Computed values

* Sr2CrNbO6 (C2/m, monoclinic), +3% [010] uniaxial strain: PBEsol (remark: not the ground state; without LO-TO splitting) top optical phonon 792 cm-1
* ZnTl2SiP4 (I-42m): B3LYP+SOC (remark: without LO-TO splitting) top optical phonon 424 cm-1
* PtAlPb (F-43m, cubic): PET-OMAD-S (machine-learned potential) (remark: without LO-TO splitting) top optical phonon 193 cm-1
* NiAu (P4/nmm), at 6 GPa: PET-OMat-S (machine-learned potential) (remark: without LO-TO splitting) top optical phonon 248 cm-1
* SnFBr (C2/m, monoclinic): vdW-DF (remark: without LO-TO splitting) top optical phonon 291 cm-1
* Pd4NiAu (P4/mmm, tetragonal): HSE06 (remark: doubtful: the run may have ended in a false, metastable or unconverged electronic or spin state; without LO-TO splitting) top optical phonon 239 cm-1
* Mg2NbPd3 (P4/mmm, tetragonal), -1% (100) biaxial strain: MACE-MPA-0 (machine-learned potential) (remark: without LO-TO splitting) top optical phonon 279 cm-1
* In2GeTe (I-42d, tetragonal): vdW-DF-cx (remark: without LO-TO splitting) top optical phonon 235 cm-1
* Li5AgCu4 (Cmmm, orthorhombic): PBEsol (remark: without LO-TO splitting) top optical phonon 449 cm-1
* SrBi2S4 (R-3m, rhombohedral): rVV10 (remark: without LO-TO splitting) top optical phonon 255 cm-1
* BaFe2C2 (I4/mmm), -1.5% biaxial strain in the (001) plane: MACE-MPA-0 (machine-learned potential) (remark: without LO-TO splitting) top optical phonon 561 cm-1
* Mg2YCu2 (I4/mmm, tetragonal): PBEsol (remark: without LO-TO splitting) top optical phonon 333 cm-1
* Sr4ZrPb3O12 (P-1, triclinic), +1.6% (010) biaxial strain: r2SCAN (remark: without LO-TO splitting) top optical phonon 681 cm-1
* In3Al2N4As (R3m, rhombohedral), -2% (10-10) biaxial strain: r2SCAN (remark: without LO-TO splitting) top optical phonon 758 cm-1
* MgWRu2 (P4/mmm, tetragonal): PET-OMat-S (machine-learned potential) (remark: without LO-TO splitting) top optical phonon 328 cm-1
* beta-KrF2 (P42/mnm), at 1.5 GPa: r²SCAN+rVV10 (remark: without LO-TO splitting) top optical phonon 529 cm-1
* CuIn3As2S2 (P-4m2, tetragonal): r2SCAN (remark: without LO-TO splitting) top optical phonon 296 cm-1
* BiPO4 (Cmcm, orthorhombic): PBEsol (remark: without LO-TO splitting) top optical phonon 1027 cm-1; vs expt.: BiPO4 (P21/c): highest zone-centre phonon 1076 cm⁻¹ (FTIR of powder)
* W3MoS5Se3 (P3m1, trigonal): GFN1-xTB (tight binding) (remark: doubtful: it relaxed to a cell whose proportions differ from the given one's by over 8%; without LO-TO splitting) top optical phonon 423 cm-1
* HfTi3C2As2 (P3m1): MACE-MPA-0 (machine-learned potential) (remark: without LO-TO splitting) top optical phonon 496 cm-1
* Ga4NPAs2 (Amm2, orthorhombic): PBEsol (remark: without LO-TO splitting) top optical phonon 478 cm-1
* La2Rh2Ag (P2/m, monoclinic), -2.4% (001) biaxial strain: PET-MAD-S 1.6 (machine-learned potential) (remark: without LO-TO splitting) top optical phonon 157 cm-1
* VNbSiGe (Pmm2, orthorhombic): PET-MAD-S 1.6 (machine-learned potential) (remark: without LO-TO splitting) top optical phonon 366 cm-1
* ZnCdSi2As4 (I-4): PET-MAD-S 1.6+D3(BJ) (machine-learned potential) (remark: without LO-TO splitting) top optical phonon 394 cm-1
* Ba2Rh (P6_3mc, hexagonal): PBEsol (remark: without LO-TO splitting) top optical phonon 107 cm-1
* zinc-blende SiGe, at 1.5 GPa: PET-OMAD-S (machine-learned potential) (remark: without LO-TO splitting) top optical phonon 411 cm-1; vs expt.: Si0.5Ge0.5 (diamond-type random alloy, Fd-3m): highest zone-centre phonon 490 cm⁻¹ (film, 300 K, Raman scattering)
* Sr2BiH2 (I4/mmm, tetragonal), using the Sr2BiF2 cell parameters: PBEsol (remark: without LO-TO splitting) top optical phonon 897 cm-1
* L12 Fe3Ga, +4.5% shear, axes [001] and [110]: PBEsol (remark: without LO-TO splitting) top optical phonon 309 cm-1
* AgLiHgSiSe4 (I-4): HSE06 (remark: without LO-TO splitting) top optical phonon 431 cm-1
* CsScGeBr6 (P312, trigonal), at 2 GPa: PBEsol (remark: without LO-TO splitting) top optical phonon 265 cm-1
* Na2LiRhH6 (P-3m1, trigonal), biaxially strained by +1.6% in the (0001) plane, cell otherwise fixed: PBEsol (remark: without LO-TO splitting) top optical phonon 1891 cm-1
* Cu2B2S3Se (C2, monoclinic), +1% (001) biaxial strain: PBEsol (remark: without LO-TO splitting) top optical phonon 636 cm-1